{"formula": "HfZrSnGeO8", "sg": "Pm", "xc": "GW (G0W0@PBEsol)", "calculated lowest direct band-gap energy E_dir [eV]": 3.810}
{"formula": "trigonal CdHg2SeTe2", "sg": "P3m1", "xc": "DFT-r2SCAN", "remark": "without LO-TO splitting", "highest optical phonon frequency at Γ [cm-1]": 157}
{"formula": "monoclinic RuNiGeSi", "sg": "Pm", "xc": "DFT-PBEsol", "remark": "doubtful", "N(E) within ~0.2 eV of EF [states/eV per atom]": 0.260}
{"formula": "trigonal Ga3AsSb2", "sg": "P3m1", "xc": "DFT-PBEsol", "lattice parameter a [angstrom]": 4.206, "c-axis length [angstrom]": 20.80, "crystal density [g/cm3]": 5.498, "mean nearest-neighbour distance [angstrom]": 2.555}
{"formula": "In2Al3BN6", "sg": "Cm", "xc": "DFT-PBE", "crystal density [g/cm3]": 4.909, "mean nearest-neighbour distance [angstrom]": 1.840, "lattice parameter a [angstrom]": 11.71, "b-axis length [angstrom]": 3.164, "c-axis length [angstrom]": 7.665, "angle β between the conventional lattice vectors a and c [°]": 105.0}
{"formula": "cubic lanthanum aluminate", "case": "+1.6% biaxial strain parallel to (001)", "xc": "PET-MAD-S 1.6 (machine-learned potential)", "cell volume per atom [Å^3/atom]": 11.0, "measured": "unstrained LaAlO3 (Pm-3m): volume = 11.08 Å³/atom (diffraction)"}
{"formula": "Pb2InSbO6", "sg": "P4/mmm", "xc": "DFT-PBEsol", "lowest optical phonon frequency at Γ (imaginary shown as negative) [cm-1]": -121.8}
{"formula": "tetragonal TiCuInAl", "sg": "P4mm", "xc": "PET-OMat-S (machine-learned potential)", "cell volume per atom [Å^3/atom]": 16.4}
{"formula": "BaMgF2Br2", "sg": "Cm", "case": "on the lattice of BaMgF2Cl2", "xc": "RPBE", "electron band mass [m0]": 0.94}
{"formula": "wurtzite GaP", "sg": "P63mc", "xc": "HSE06@PBE", "calculated bandgap [eV]": 2.14, "measured": "GaP (wurtzite, P63mc): band gap = 2.13 eV (nanostructure, 4 K)"}
{"formula": "orthorhombic Cs2SnBr2I4", "sg": "Imm2", "case": "uniaxially strained by +0.8% along [001]", "xc": "HSE06@PBE", "calculated lowest direct band-gap energy E_dir [eV]": 1.246, "measured": "Cs2SnBr2I4 (alloy, Fm-3m): optical gap = 1.4 eV (film, UV-vis-NIR absorption edge)"}
{"formula": "rock-salt VC", "sg": "Fm-3m", "xc": "DFT-PBE", "second-order elastic constant C44 [GPa]": 187.3, "Poisson's ratio (Hill)": 0.221, "longitudinal sound velocity vl (polycrystalline) [km/s]": 10.05, "aggregate shear-wave velocity VS [km/s]": 6.017, "elastic-constant Debye temperature TD [K]": 953.5, "measured": "Poisson's ratio = 0.22 (298 K)"}